Calculated properties

According to DFT-LDA, Cu2CdSiS4 (Pmn21) (+1.5% uniaxial strain along [010], other dimensions held) has a computed smallest valence-to-conduction band gap at the same k-point of 0.922 eV. Experiment gives unstrained Cu2CdSiS4 (orthorhombic, Pmn21) a band gap of 2.45 eV.

At the DFT (PBEsol) level, Al2GeSe (I-42d) (biaxial ε_∥ = +3%, (001) plane) shows a cell volume per atom of 24.3 Å³ per atom.

At the DFT (PBEsol) level, Al4PAsSb2 (Pmm2) shows a harmonic mean of the directional hole effective masses of 0.224 m_e, a Hill-averaged shear modulus G_H of 34.04 GPa, an E_VRH of 86.90 GPa, an isotropic Poisson ratio (VRH) of 0.276 and an empirically estimated Vickers hardness of 5.140 GPa.

At the DFT (PBEsol) level, ZnTiF6 (Fm-3m) (-3% biaxial strain in the (001) plane) shows a minimum optical phonon frequency ω_min at the Γ point (imaginary modes negative) of -110.4 cm-1, a relative permittivity ε_r (electronic contribution, averaged over directions) of 2.533, an orientationally averaged refractive index in the long-wavelength limit of 1.592 and a refractive index difference n_e − n_o of 0.005.

At the HISS level, Ti2Co (I4/mmm) (at 2 GPa) shows an electronic density of states near the Fermi level (within about 0.2 eV) of 0.480 states/eV per atom, a degree of spin polarisation around E_F of 23.85 % and a maximum spin magnetic moment on a single atom of 1.687 μB.

At the DFT (PBEsol) level, La3Zn2Ga (P4/mmm) shows an electronic density of states near the Fermi level (within about 0.2 eV) of 1.038 states/eV per atom, a Hill-averaged shear modulus G_H of 25.98 GPa, an E_VRH of 67.08 GPa, a C11 of 73.21 GPa, a C12 of 42.58 GPa and a C13 of 43.74 GPa.

According to PET-OMat-S (machine-learned potential), Ge2Si3 (Cm) has a ΔE_f of 0.01 eV per atom.

At the DD-r2SCANH level, PdTeO3 (P21/m) (biaxial ε_∥ = -0.5%, (001) plane) shows a computed band gap of 2.21 eV.

At the DFT-LDA level, tetragonal PtS (uniaxially strained by +2% along [100]) shows a computed band gap of 0.29 eV. In the lab, PtS (tetragonal, B17, P42/mmc) shows a band gap of 0.64 eV (polycrystal, thermal gap, p-type).

According to PBEsol+SOC, NiCo2Al3 (P4/mmm) has an electronic density of states near the Fermi level (within about 0.2 eV) of 0.595 states/eV per atom.

According to r2SCAN meta-GGA, Na2HgSe2 (I4/mmm) (biaxial ε_∥ = -0.8%, (001) plane) has an out-of-plane strain ε_⊥ for the (001) orientation of 0.147 %.

According to DFT-LDA, KBiSe2 (R3m) (at 1.5 GPa) has a cell volume per atom of 27.7 Å³ per atom. In experiments on KBiSe2 (R-3m) at ambient pressure, the volume is 30.22 Å³/atom (298 K, diffraction).

According to vdW-DF, K2HfI6 (R-3) (remark: doubtful) has an average electron effective mass of 1.56 m_e.

According to LDA+U, Cu3VSe3Te (R3m) (remark: doubtful) has an ε_s of 9.1.

According to HSE06 hybrid DFT, Ba2RuRhGe2 (P-4m2) has a computed band gap of 0.00 eV.

According to PBEsol+DMFT, Sc2NbVO7 (Cm) has a max. long-lived d moment (PM state) of 1.895 μB and a largest instantaneous d-shell magnetic moment of 2.151 μB.

According to r2SCAN+rVV10, NiAu2Zn (Pmmm) has a ΔE_f of -0.07 eV per atom.

At the MACE-MPA-0 (machine-learned potential) level, Ti5Pb (Cmmm) shows a minimum optical phonon frequency ω_min at the Γ point (imaginary modes negative) of 94.99 cm-1.

At the HSE06 hybrid DFT level, Heusler Co2FeSn (Fm-3m) shows a C44 of 106.1 GPa, a maximum spin magnetic moment on a single atom of 3.361 μB, an isotropic Poisson ratio (VRH) of 0.268, a v_L (polycrystal) of 5.444 km/s, a v_t (polycrystal) of 3.063 km/s and an elastic-constant Debye temperature T_D of 427.2 K.

According to r2SCAN meta-GGA, YRhH6 (R-3m) has a ΔE_f of -0.46 eV per atom.

According to r2SCAN+D3(BJ), vacancy-ordered double perovskite Rb2SnCl6 (Fm-3m) (+2% uniaxial strain along [001]) has a computed smallest valence-to-conduction band gap at the same k-point of 2.933 eV. In experiments on unstrained Rb2SnCl6 (Fm-3m), the optical gap is 4.42 eV (powder, diffuse reflectance).

At the r2SCAN meta-GGA level, YPb2NbO6 (C2/m) shows a ρ_calc of 7.988 g cm⁻³, a mean distance to the closest neighbouring atom of 2.130 Å, an a-axis lattice constant of 10.02 Å, a cell length b of 5.859 Å, a c of 5.977 Å and a β (conventional cell) of 124.9 deg.

According to DFT (PBEsol), MoNi (Pmma) has a cell volume per atom of 12.7 Å³ per atom.

At the GAM level, Hg3ZnS4 (I-42m) shows a computed band gap of 0.31 eV.